First-principles data

## Li5Pd (#189)
LDA results
density of states within about 0.2 eV of the Fermi level: 0.338 states/eV per atom

## γ′-trinickel aluminide (#221), ε_biax = +1.2% in the (110) plane
SOGGA results
density of states within about 0.2 eV of the Fermi level: 0.911 states/eV per atom
mean Fermi velocity: 2.356 10⁵ m/s
spin polarisation near the Fermi level: -39.71 %
largest spin moment on one atom: 0.250 μB
energy relative to the unstrained cell: 3.805 meV/atom
mean in-plane stress, positive in tension: 4.832 GPa
experiment: unstrained Ni3Al (cubic Cu3Au type (L1_2), Pm-3m): ordered moment 0.075 μB (for Ni, magnetisation)

## Nb2Pt (I4/mcm), at 3 GPa
LDA results
density of states within about 0.2 eV of the Fermi level: 0.963 states/eV per atom

## CaLa2InS (#123)
WC results
density of states within about 0.2 eV of the Fermi level: 0.570 states/eV per atom
shear modulus (Hill average): 28.76 GPa
Young's modulus (Hill average): 72.76 GPa
elastic constant C11: 141.4 GPa
elastic constant C12: 9.76 GPa
elastic constant C13: 14.60 GPa

## Ru2RhAl3 (#65)
LDA results
density of states within about 0.2 eV of the Fermi level: 0.633 states/eV per atom

## Sn2Si3C4Ge (#119)
revTPSS results
density of states within about 0.2 eV of the Fermi level: 0.141 states/eV per atom

## WMo3C4 (#187)
HSE06 results
density of states within about 0.2 eV of the Fermi level: 0.154 states/eV per atom

## Ba2RuCuN (#123)
r2SCAN results
density of states within about 0.2 eV of the Fermi level: 0.366 states/eV per atom

## infinite-layer CaCuO2, +1.5% [110] uniaxial strain, lateral dimensions fixed
HSE06 results
density of states within about 0.2 eV of the Fermi level: 0.142 states/eV per atom
energy relative to the unstrained cell: 2.995 meV/atom
uniaxial stress, positive in tension: 5.391 GPa

## Ag2Ni2AsP (#99), same cell size and shape as Rh2Ni2AsP
HSE06 results
density of states within about 0.2 eV of the Fermi level: 0.442 states/eV per atom

## IrRhZnAl (#216), ε_biax = -1.6% in the (110) plane
LDA (VWN) results
density of states within about 0.2 eV of the Fermi level: 0.249 states/eV per atom
mean Fermi velocity: 9.087 10⁵ m/s

## TaPtS3Se (P3m1)
rVV10 results
density of states within about 0.2 eV of the Fermi level: 0.383 states/eV per atom
shear modulus (Hill average): 28.19 GPa
Young's modulus (Hill average): 70.57 GPa
elastic constant C11: 151.9 GPa
elastic constant C12: 42.65 GPa
elastic constant C13: 21.70 GPa

## tantalum arsenide (TaAs) (#189)
r2SCAN results
density of states within about 0.2 eV of the Fermi level: 0.394 states/eV per atom

## WMoO4 (#65), uniaxial strain ∥ [001]: -1.5%
HSE06 results
density of states within about 0.2 eV of the Fermi level: 0.221 states/eV per atom

## Pb2CdSnTe4 (P4mm)
WC results
density of states within about 0.2 eV of the Fermi level: 0.122 states/eV per atom

## vanadium aluminum carbide MAX phase, uniaxial strain ∥ [1-100]: +1.5%
optB88-vdW results
density of states within about 0.2 eV of the Fermi level: 0.601 states/eV per atom
energy relative to the unstrained cell: 2.463 meV/atom
uniaxial stress, positive in tension: 4.167 GPa

## rock-salt InP (Fm-3m)
SG4 results
density of states within about 0.2 eV of the Fermi level: 0.519 states/eV per atom
mean Fermi velocity: 7.493 10⁵ m/s

## ScPt2Zn (#139), uniaxial strain ∥ [100]: -0.75%
HSE06 results
density of states within about 0.2 eV of the Fermi level: 0.238 states/eV per atom
mean Fermi velocity: 9.051 10⁵ m/s
energy relative to the unstrained cell: 0.393 meV/atom
uniaxial stress, positive in tension: -1.032 GPa

## LuFe2Si2 (#139)
WC results
density of states within about 0.2 eV of the Fermi level: 1.004 states/eV per atom

## InGa3AsSb3 (Cm)
HSE06 results
density of states within about 0.2 eV of the Fermi level: 0.352 states/eV per atom

## AgSn3 (#166)
r2SCAN results
density of states within about 0.2 eV of the Fermi level: 0.484 states/eV per atom
mean Fermi velocity: 10.66 10⁵ m/s

## TaNbSi3C5 (P3m1), at 6 GPa
HISS+SOC results
remark: doubtful: the average over energy may be far from the value at the Fermi level itself, and can even change the other way
density of states within about 0.2 eV of the Fermi level: 0.235 states/eV per atom

## cupric oxide (CuO) (#131), uniaxial strain ∥ [001]: -2.4%
r2SCAN results
density of states within about 0.2 eV of the Fermi level: 0.524 states/eV per atom
mean Fermi velocity: 3.133 10⁵ m/s
Drude plasma energy (mean over directions): 3.716 eV
Drude plasma energy (in the basal plane): 3.137 eV
Drude plasma energy (along c): 4.664 eV
resistivity times mean free path, ρλ (mean over directions): 12.04 10⁻¹⁶ Ω m²

## A15 Nb3Si (#223), ε_biax = +1% in the (001) plane
PBEsol results
density of states within about 0.2 eV of the Fermi level: 1.330 states/eV per atom
energy relative to the unstrained cell: 3.683 meV/atom
mean in-plane stress, positive in tension: 3.562 GPa

## CaAg4Zn2 (#139)
r2SCAN results
density of states within about 0.2 eV of the Fermi level: 0.340 states/eV per atom

## AgCuO2 (#47)
LDA results
density of states within about 0.2 eV of the Fermi level: 0.496 states/eV per atom
mean Fermi velocity: 3.339 10⁵ m/s

## LaPt2Al2 (#123)
MS2 results
density of states within about 0.2 eV of the Fermi level: 0.609 states/eV per atom

## 2H-silver, +2.25% [11-20]/[0001] shear strain
WC results
density of states within about 0.2 eV of the Fermi level: 0.285 states/eV per atom
mean Fermi velocity: 13.28 10⁵ m/s

## MoPt2Ni (#123)
BLYP results
density of states within about 0.2 eV of the Fermi level: 1.451 states/eV per atom
mean Fermi velocity: 2.646 10⁵ m/s
spin polarisation near the Fermi level: 4.68 %
largest spin moment on one atom: 0.605 μB

## In2Ga2N3As (#25), ε_biax = +3.6% in the (010) plane
HSE06 results
density of states within about 0.2 eV of the Fermi level: 0.082 states/eV per atom
energy relative to the unstrained cell: 28.91 meV/atom
mean in-plane stress, positive in tension: 7.877 GPa

## La2PdCu3 (#25)
LDA results
density of states within about 0.2 eV of the Fermi level: 0.674 states/eV per atom

## CrFe4Pt (#216)
r2SCAN+rVV10 results
density of states within about 0.2 eV of the Fermi level: 0.698 states/eV per atom
spin polarisation near the Fermi level: -27.20 %
largest spin moment on one atom: 3.396 μB